Calculated properties

hexagonal strontium digermanide [P6/mmm] by r2SCAN+D3(BJ)-ATM → cell volume per atom 25.2 Å^3/atom [observed: SrGe2 (P-3m1): volume = 25.11 Å³/atom (diffraction)]